Task: estimate the WC result for tetragonal Ag₃Sn₄ (space group #139).
Answer: electronic DOS in a window of about ±0.2 eV centered on the Fermi energy 0.395 states/eV per atom

Q: What does r2SCAN meta-GGA give for rhombohedral SrAl₂B₂O₇ (space group #155)?
A: The average electron effective mass is 0.54 m0.

Task: estimate the DFT-LDA result for cubic CrFeCoAg (space group #216) (on the lattice of CrFeCoZn) (remark: doubtful).
Answer: electronic DOS in a window of about ±0.2 eV centered on the Fermi energy 1.388 states/eV per atom, average Fermi velocity 2.018 10⁵ m/s and electron spin polarization in an energy window around EF -33.01 %

Q: What does MACE-MPA-0 (machine-learned potential) give for rhombohedral Pb₅S₄Se (space group #166) (+0.8% uniaxial strain along [1-100])?
A: The V/N is 27.9 Å3/atom.

Q: What does CHGNet 0.3.0 (machine-learned potential) give for monoclinic LaScHf₂O₇ (space group #5) (+1.6% uniaxial strain along [010])?
A: The energy difference ΔE with respect to the unstrained lattice is 0.647 meV per atom and the axial stress under uniaxial loading (tensile positive) is 0.861 GPa.

Task: estimate the MACE-MPA-0+D3(BJ) (machine-learned potential) result for Ba2ZrSnO6 (space group P4/mmm) (+2.4% biaxial strain in the (110) plane).
Answer: energy difference ΔE with respect to the unstrained lattice 14.86 meV per atom and average in-plane normal stress (+ tensile, − compressive) 6.375 GPa

Q: What does DFT-LDA give for tetragonal Hg₃SeTe₂ (space group #119)?
A: The formation energy per atom is -0.15 eV per atom.

Task: estimate the DFT (PBE) result for orthorhombic ScGaN₂ (space group #74) (remark: doubtful: it includes the strain energy of another functional's geometry).
Answer: energy difference ΔE with respect to the P4/mmm ordered configuration -26.06 meV per atom

Q: What does WC give for MoGeC2 (space group P63mc) (at 6 GPa)?
A: The calculated band gap is 0.00 eV.

Task: estimate the DFT (PBEsol) result for B1 cesium hydride.
Answer: V/N 30.5 Å3/atom
As measured, it has a volume of 32.40 Å³/atom (diffraction).

Q: What does DFT (PBEsol) give for tetragonal Y₂PdInPb₄ (space group #123)?
A: The theoretical density is 10.40 g/cm3, the ⟨dNN⟩ is 3.184 Å, the a is 4.701 Å, the cell length c is 8.867 Å and the avg. NN distance at the Pb site (12 neighbors) is 3.263 Å.

Task: estimate the DFT (PBEsol) result for ZrTaTi2Si4 (space group Pmm2) (at 12 GPa).
Answer: longest center-to-vertex distance in the Ta coordination polyhedron 2.909 Å and ΔV/V0 -7.792 %

Q: What does SevenNet-0 (machine-learned potential) give for monoclinic In₂GeHfO₇ (space group #8)?
A: The GH is 37.35 GPa, the Young's modulus (Voigt–Reuss–Hill average) is 100.8 GPa, the νH is 0.349, the polycrystalline longitudinal sound velocity is 5.112 km/s, the polycrystalline transverse sound velocity is 2.462 km/s and the θD from elastic constants is 337.8 K.

Q: What does DFT (PBEsol) give for tetragonal BST50 (space group #107) (+1.2% biaxial strain in the (001) plane)?
A: The calculated smallest direct gap is 1.784 eV.
When BaSrTi2O6 (alloy, Pm-3m) is measured, the smallest direct gap is 3.96 eV (film, optical transmittance).

Task: estimate the PET-OMat-S (machine-learned potential) result for cubic Au₃Pb (space group #225).
Answer: formation energy per atom 0.03 eV per atom

Task: estimate the DFT (PBEsol) result for monoclinic Ca₅CdO₆ (space group #8) (-0.75% uniaxial strain along [100]).
Answer: a 11.58 Å, b 3.968 Å, cell length c 8.273 Å, theoretical density 3.573 g/cm3, ⟨dNN⟩ 2.266 Å and shortest Ca–neighbor distance in the first coordination shell 2.259 Å

Task: estimate the DFT (PBE) result for tetragonal ZrSiGe₂ (space group #115) (remark: without LO-TO splitting).
Answer: highest phonon wavenumber at q = 0 (without LO–TO splitting) 314 1/cm

Task: estimate the WC result for rhombohedral InGaNAs (space group #160) (remark: doubtful: it includes the strain energy of another functional's geometry).
Answer: formation energy per atom -0.07 eV per atom

Q: What does mBJ give for orthorhombic Sc₂AlN₃ (space group #71)?
A: The hole effective mass (harmonic mean over directions) is 0.447 m0.

Q: What does DFT (PBEsol) give for orthorhombic Al₄TeSeS₂ (space group #42) (remark: doubtful: it relaxed to a cell whose proportions differ from the given one's by over 8%)?
A: The V/N is 22.6 Å3/atom.

Task: estimate the rev-vdW-DF2 result for monoclinic ZrPtS₂Se₂ (space group #10).
Answer: hole effective mass (harmonic mean over directions) 0.514 m0

Task: estimate the DFT (PBE) result for tetragonal Ca₂ZrTiO₆ (space group #123).
Answer: V/N 12.9 Å3/atom

Task: estimate the DFT (PBEsol) result for rhombohedral Sn₃PtS₇Se (space group #160).
Answer: formation energy per atom -0.44 eV per atom

Q: What does PBE+D3(BJ) give for hexagonal TiReS₂Te₂ (space group #187)?
A: The magnetic moment is 0.10 Bohr magnetons per atom.

Q: What does r2SCAN meta-GGA give for hexagonal Ba₃P (space group #193)?
A: The V/N is 59.0 Å3/atom.

Q: What does DFT (PBEsol) give for InSc2AlN4 (space group P2/m)?
A: The calculated band gap is 1.38 eV.

Task: estimate the GLLB-SC result for hexagonal GaAl₂N₃ (space group #186) (+3.6% shear strain between [1-100] and [0001]).
Answer: average electron effective mass 0.27 m0

Q: What does GLLB-SC give for cubic Sr₂CaMoO₆ (space group #225) (at 8 GPa)?
A: The calculated smallest direct gap is 4.261 eV.
When Sr2CaMoO6 (P21/c) at ambient pressure is measured, the optical gap is 2.7 eV (at room temperature, from the onset of optical absorption).

Task: estimate the DFT-LDA result for tetragonal CaOsSe₃ (space group #140).
Answer: electronic DOS in a window of about ±0.2 eV centered on the Fermi energy 0.650 states/eV per atom

Q: What does DFT (PBE) give for Sn2GeSiO8 (space group I-4)?
A: The theoretical density is 6.184 g/cm3, the ⟨dNN⟩ is 1.791 Å, the a is 4.775 Å, the cell length c is 10.98 Å and the avg. NN distance at the Sn site (8 neighbors) is 2.234 Å.

Task: estimate the DFT (PBE) result for SiGe2C (space group P-4m2) (+1% uniaxial strain along [100]).
Answer: V/N 17.1 Å3/atom

Q: What does RPBE give for tetragonal Al₂Cu (space group #123)?
A: The electronic DOS in a window of about ±0.2 eV centered on the Fermi energy is 0.318 states/eV per atom.